Task: estimate the GGA-PBEsol result for TiVCr2N4 (titanium vanadium chromium nitride) (Pmmm) (remark: doubtful).
Answer: volume 8.7 Å³ per atom

Q: What does GGA-PBEsol give for BaAg2 intermetallic (Cmmm)?
A: The density of states within about 0.4 eV of the Fermi level is 0.439 states/eV per atom, the shear modulus (Hill average) is 19.42 GPa, the Young's modulus (Hill average) is 50.49 GPa, the highest zone-centre vibration of the computed cell is 145.1 cm⁻¹, the Poisson's ratio (Hill average) is 0.300 and the longitudinal speed of sound in a polycrystal is 3.158 km/s.

Q: What does BEEF-vdW give for Ba3GeS4 (P4/mmm) (on the lattice of Ba3SnS4)?
A: The mean electron mass is 0.30 electron masses.

Q: What does HSE06 give for Co3Al4 intermetallic (I4/mmm) (-0.75% biaxial strain in the (001) plane)?
A: The density of states within about 0.2 eV of the Fermi level is 0.162 states/eV per atom, the spin polarisation near the Fermi level is 32.26 % and the largest spin moment on one atom is 1.646 μB.

Q: What does SevenNet-0+D3(BJ) (machine-learned potential) give for ordered Al0.75In0.25PS3Se (P1)?
A: The shear modulus (Hill average) is 10.24 GPa, the Young's modulus (Hill average) is 27.20 GPa, the Poisson's ratio (Hill average) is 0.328, the longitudinal speed of sound in a polycrystal is 3.570 km/s, the transverse speed of sound in a polycrystal is 1.807 km/s and the elastic Debye temperature is 213.6 K.

Q: What does mBJ give for barium zinc oxide (P3_121) (-1.6% biaxial strain in the (10-10) plane)?
A: The hole mass (harmonic mean over directions) is 3.008 m_e.

Q: What does HSE06 give for Pb3SSeSnTe2 (Pmm2) (+0.8% biaxial strain in the (001) plane)?
A: The volume is 31.1 Å³ per atom.

Task: estimate the r²SCAN result for Hf2In2C (hafnium indium carbide) (R-3m) (+3% biaxial strain in the (0001) plane, other dimensions held) (remark: doubtful).
Answer: energy relative to the unstrained cell 27.95 meV/atom

Q: What does rev-vdW-DF2 give for elemental selenium (C222_1) (-1% uniaxial strain along [010])?
A: The computed smallest direct gap is 1.250 eV.
In the lab, unstrained Se (P3221) shows a smallest direct gap of 1.95 eV (at an unstated temperature).

Task: estimate the r²SCAN result for strontium pyroantimonate (Cmcm).
Answer: density 5.707 g/cm³, mean distance to the nearest neighbour 2.050 Å, lattice constant a 3.957 Å, lattice constant b 27.45 Å, lattice constant c 5.688 Å and mean distance from the Sb site to its 6 nearest neighbours 1.996 Å

Q: What does LDA give for nickel hexathiohypodiphosphate (C2/m) (+1% uniaxial strain along [100]) (remark: doubtful: the gap is so narrow that the bands may be inverted)?
A: The mean electron mass is 1.19 electron masses.

Q: What does GGA-PBEsol give for CScSeY (P6_3mc) (remark: without LO-TO splitting)?
A: The top optical phonon is 543 cm⁻¹.

Q: What does GGA-PBEsol give for Hg3Pb2S2Te3 (Cm) (on the lattice of Cd2Hg3S2Te3) (remark: doubtful: the gap is so narrow that the bands may be inverted)?
A: The mean electron mass is 0.17 electron masses.

Q: What does GGA-PBEsol give for Zr2FeAl3 intermetallic (P6_3/mmc) (remark: not the ground state)?
A: The lattice constant a is 5.215 Å, the lattice constant c is 8.247 Å, the density is 5.458 g/cm³ and the mean distance to the nearest neighbour is 2.680 Å.

Q: What does LDA give for C3ClN (P21/m) (at 3 GPa)?
A: The mean electron mass is 0.99 electron masses.

Q: What does TPSS give for Sn2GeTe6 (P-3m1) (remark: doubtful: it includes the strain energy of another functional's geometry)?
A: The energy of formation is -0.08 eV per atom.

Q: What does r²SCAN give for Ta3CrAl2C2 (tantalum chromium aluminum carbide) (P3m1) (+1% biaxial strain in the (0001) plane)?
A: The computed band gap is 0.00 eV.

Q: What does r²SCAN-L give for CrS4Se2V2 (P3m1)?
A: The density of states within about 0.2 eV of the Fermi level is 0.302 states/eV per atom, the spin polarisation near the Fermi level is -42.13 % and the largest spin moment on one atom is 0.912 μB.

Q: What does PET-MAD-S 1.6 (machine-learned potential) give for C2HfN5Nb6 (Imm2) (at 12 GPa)?
A: The volume is 10.7 Å³ per atom.

Task: estimate the GGA-PBEsol result for Lu2Pt2O7 (Fd-3m) (-2.4% biaxial strain in the (111) plane).
Answer: onset of strong absorption (10 per μm) 2.898 eV, reflectance at 589 nm 26.20 %, refractive index at 589 nm 3.095, extinction coefficient at 589 nm 0.070, refractive index at 193 nm 1.974 and extinction coefficient at 193 nm 1.357

Task: estimate the PET-OMAD-S (machine-learned potential) result for Y4Au3Zn intermetallic (P4/mmm) (-2% biaxial strain in the (001) plane).
Answer: volume 21.8 Å³ per atom

Task: estimate the rev-vdW-DF2 result for silicon(IV) selenide (P-3m1) (-1% uniaxial strain along [11-20]) (remark: doubtful: the gap is so narrow that the bands may be inverted).
Answer: hole mass (harmonic mean over directions) 0.356 m_e

Task: estimate the LDA result for HfPtMn intermetallic (I4mm) (remark: doubtful: it includes the strain energy of another functional's geometry).
Answer: energy of formation -0.39 eV per atom

Task: estimate the r²SCAN result for GdNiIn2 (Cmcm) (remark: doubtful: it includes the strain energy of another functional's geometry).
Answer: energy of formation -0.50 eV per atom